Calculated properties

Task: estimate the PBE+D2 result for tetragonal Mg₂CdZnS₄ in P4mm.
Answer: volume 17.8 Å³ per atom

Task: estimate the PBE+U result for monoclinic YFe₂O₄ in C2.
Answer: volume 13.0 Å³ per atom

Task: estimate the GGA-PBE result for tetragonal GdCuSb₂ in P4/nmm ((100)-plane biaxial strain: -1.5%).
Answer: volume 23.0 Å³ per atom

Q: What does CHGNet 0.3.0 (machine-learned potential) give for MoRu2IrO8 in Imm2 (at 10 GPa) (remark: doubtful: it relaxed to a cell whose proportions differ from the given one's by over 8%)?
A: The volume is 10.7 Å³ per atom.

Task: estimate the r²SCAN result for rhombohedral HfTi₂Nb₂N₅ in R3m (-2% strain applied along the [11-20] axis).
Answer: volume 10.3 Å³ per atom

Task: estimate the GGA-PBEsol result for trigonal GaAlNSb in P3m1.
Answer: volume 18.6 Å³ per atom

Task: estimate the SevenNet-l3i5 (machine-learned potential) result for trigonal Sc₂InN₃ in P-3m1 (3 GPa).
Answer: volume 11.8 Å³ per atom

Q: What does MACE-MPA-0 (machine-learned potential) give for tetragonal potassium tetrafluoropalladate(II) (K₂PdF₄) in I4/mmm?
A: The volume is 17.9 Å³ per atom.

Q: What does GGA-PBE give for orthorhombic Ga₃Al₃P₄As₂ in Pmm2?
A: The volume is 21.7 Å³ per atom.

Task: estimate the rev-vdW-DF2 result for trigonal ordered TiS₀.₂₅Se₁.₇₅ in P3m1.
Answer: volume 21.1 Å³ per atom

Q: What does GGA-PBEsol give for monoclinic ordered Hf₀.₂₅Ti₀.₇₅O₂ in P2 (+1% strain applied along the [001] axis)?
A: The volume is 10.7 Å³ per atom.

Task: estimate the LDA result for monoclinic CuSn₃ in C2/m (6 GPa).
Answer: volume 20.7 Å³ per atom

Q: What does GGA-PBE give for trigonal HfZrRuN₃ in P-3m1?
A: The volume is 11.2 Å³ per atom.

Task: estimate the r²SCAN result for Hg3SeTe2 in P3m1.
Answer: volume 33.5 Å³ per atom

Task: estimate the RPBE result for tetragonal thallium tetrafluoroaluminate (TlAlF₄) in P4/mmm (-1.5% strain applied along the [001] axis).
Answer: volume 15.4 Å³ per atom
When unstrained TlAlF4 (P4/mmm) is measured, the volume is 13.87 Å³/atom (diffraction).

Task: estimate the rVV10 result for tetragonal Pb₂TiSnO₆ in P4mm (-2% strain applied along the [110] axis).
Answer: volume 14.5 Å³ per atom

Q: What does PET-MAD-S 1.6 (machine-learned potential) give for Nb3TiN4 in P-6m2 (-1% biaxial strain in the (0001) plane)?
A: The volume is 10.5 Å³ per atom.

Q: What does r²SCAN give for orthorhombic KNaNiF₄ in Fmm2?
A: The volume is 13.8 Å³ per atom.

Q: What does GGA-PBE give for tetragonal lanthanum copper oxyselenide (LaCuOSe) in P4/nmm ((110)-plane biaxial strain: +1%)?
A: The volume is 18.6 Å³ per atom.
In experiments on unstrained LaCuOSe (P4/nmm), the volume is 18.19 Å³/atom (diffraction).

Q: What does SevenNet-0 (machine-learned potential) give for C15 HfMo₂?
A: The volume is 18.2 Å³ per atom.
In experiments on it, the volume is 17.90 Å³/atom (diffraction).

Q: What does GGA-PBEsol give for monoclinic GeSi₂N₄ in P2₁/m?
A: The volume is 11.1 Å³ per atom.

Task: estimate the PBE+D3(BJ) result for monoclinic BiSbTe₃ in P2₁/m.
Answer: volume 32.7 Å³ per atom

Task: estimate the PET-OMAD-S (machine-learned potential) result for monoclinic HfWTi₂Si₄ in Pm.
Answer: volume 14.9 Å³ per atom

Q: What does GGA-PBEsol give for orthorhombic HfVO₄ in Cmmm?
A: The volume is 11.0 Å³ per atom.